Computed values

| formula | space group | system | experimental value | method | remark | result |
|---|---|---|---|---|---|---|
| CsCl-type RuTa | - | - | - | SCAN | - | reflectance at 589 nm 41.42 %; RI at 589 nm 3.478; imaginary refractive index (589 nm) 1.922; RI at 193 nm 1.830; imaginary refractive index (193 nm) 3.511 |
| hexagonal diamond silicon | - | +1.5% shear strain between [0001] and [1-100] | unstrained Si (Fd-3m): smallest direct gap 3.29 eV (single crystal, 300 K, low-field Schottky-barrier electroreflectance), hole mass 0.5 m_e (density-of-states) | HSE06 | - | theoretical minimum direct energy gap 1.672 eV; direction-averaged hole mass m$_{h}$ (harmonic mean) 0.259 m_e; energy difference ΔE with respect to the unstrained lattice 0.763 meV atom⁻¹; σ$_{shear}$ 0.810 GPa |
| Ag$_{3}$Au$_{5}$Hf$_{4}$ | I4mm | on the lattice of Ti4Ag3Au5 | - | r2SCAN | - | near-Fermi-level density of states (DOS, window half-width ≈ 0.4 eV) 0.337 states/eV per atom |
| Au$_{5}$Nb | Cmmm | - | - | r2SCAN | - | longest Nb–neighbour distance in the first coordination sphere 2.978 Å |
| Al$_{2}$B$_{3}$Ga$_{2}$N$_{7}$ | Imm2 | - | - | vdW-DF-C09 | doubtful: it includes the strain energy of another functional's geometry | enthalpy of formation -1.14 eV atom⁻¹ |
| Co$_{6}$Rh | C2/m | +0.5% biaxial strain in the (001) plane | - | PBEsol+DMFT | - | highest long-lived on-site d-electron moment in the paramagnetic (PM) phase 0.887 μB; largest instantaneous d-shell moment m$_{inst}$ 1.672 μB; m*/m$_{band}$ 2.404 |
| MnPb$_{4}$Se$_{2}$Te$_{3}$ | I4mm | +2.4% biaxial strain in the (001) plane | - | PBEsol | not the ground state | V/N 30.9 Å³/atom |
| NbCrW4CN5 | Pm | - | - | r2SCAN+rVV10 | - | magnetic moment per atom 0.21 μ_B/atom |
| Al$_{4}$Br$_{6}$CO | R3m | - | - | mBEEF | doubtful: it includes the strain energy of another functional's geometry | enthalpy of formation -0.83 eV atom⁻¹ |
| La$_{4}$MnN$_{4}$Pd | Cmmm | - | - | SevenNet-0 (machine-learned potential) | - | V/N 18.1 Å³/atom |
| PtS$_{4}$Ti | I4$_{1}$md | - | - | PBEsol | - | enthalpy of formation -0.66 eV atom⁻¹ |
| Al$_{6}$CuNi$_{3}$ | P3m1 | - | - | LDA | doubtful: it includes the strain energy of another functional's geometry | enthalpy of formation -0.57 eV atom⁻¹ |
| ordered HgSe$_{0.5}$Te$_{0.5}$ | I$\bar{4}$2m | - | - | PBEsol | - | E$_{rel}$ (reference: P$\bar{4}$m2 ordering, 33% unlike pairs) -1.521 meV atom⁻¹ |
| K2MoBr5I | I4mm | - | - | SevenNet-l3i5 (machine-learned potential) | without LO-TO splitting | highest-frequency Γ mode without LO–TO splitting 220 cm^-1 |
| SrPdAuAsSb | P4/nmm | - | - | r2SCAN+SOC | - | V/N 22.8 Å³/atom |
| FeNiPt$_{2}$ | Pmmm | - | - | HISS | - | theoretical bandgap energy 0.00 eV |